Simulation summary

| compound | space group | case | expt. | functional | remark | result |
|---|---|---|---|---|---|---|
| Fe2B (diiron boride) | I4/mcm, #140 | - | ordered moment = 1.9 μB (tetragonal CuAl2-type, for Fe) | MVS | - | density of states within about 0.2 eV of the Fermi level 0.464 states/eV per atom; spin polarisation near the Fermi level -57.14 %; largest spin moment on one atom 2.440 μB |
| PbNiFe2 | P4/mmm, #123 | - | - | LAK | - | density of states within about 0.2 eV of the Fermi level 0.678 states/eV per atom; mean Fermi velocity 4.368 10⁵ m/s; spin polarisation near the Fermi level -50.25 %; largest spin moment on one atom 3.138 μB |
| Ir4Zr3HfCa2 | C222, #21 | - | - | TPSS | - | density of states within about 0.2 eV of the Fermi level 0.703 states/eV per atom |
| GaHf2N | R-3m, #166 | -0.5% uniaxial strain parallel to [11-20] | - | optB88-vdW | - | density of states within about 0.2 eV of the Fermi level 0.350 states/eV per atom; mean Fermi velocity 5.135 10⁵ m/s |
| Cu2CaSrAs2 | P-3m1, #164 | - | - | rMS-RPBEl | - | density of states within about 0.2 eV of the Fermi level 0.104 states/eV per atom |
| YC | F-43m | - | - | r2SCAN+SOC | - | density of states within about 0.2 eV of the Fermi level 1.037 states/eV per atom; mean Fermi velocity 3.525 10⁵ m/s; energy relative to the Cmcm structure 430.5 meV/atom |
| GaCuDy2 | P4/mmm, #123 | -0.75% uniaxial strain parallel to [001] | - | PBEsol+SOC | not the ground state | density of states within about 0.2 eV of the Fermi level 3.990 states/eV per atom; largest spin moment on one atom 4.513 μB; largest orbital moment on one atom, in size 3.262 μB |
| anti-rutile dititanium nitride | - | -1.2% biaxial strain parallel to (100) | - | r2SCAN+D3(BJ) | - | density of states within about 0.2 eV of the Fermi level 0.435 states/eV per atom; energy relative to the unstrained cell 3.376 meV/atom; mean in-plane stress, positive in tension -3.751 GPa |
| Ru9Co | P-6m2 | - | - | DFT (PBEsol) | - | density of states within about 0.2 eV of the Fermi level 0.866 states/eV per atom; spin polarisation near the Fermi level -4.29 %; largest spin moment on one atom 1.174 μB |
| Pd3Au2Sn3 | R-3m | - | - | DFT (r2SCAN) | doubtful | density of states within about 0.2 eV of the Fermi level 0.403 states/eV per atom |
| Y2NbCu6 | P6/mmm | - | - | r2SCAN+D3(BJ)-ATM+SOC | - | density of states within about 0.2 eV of the Fermi level 0.615 states/eV per atom |
| TiSn2Te2Se4 | C2/m, #12 | - | - | SG4 | - | density of states within about 0.2 eV of the Fermi level 0.568 states/eV per atom |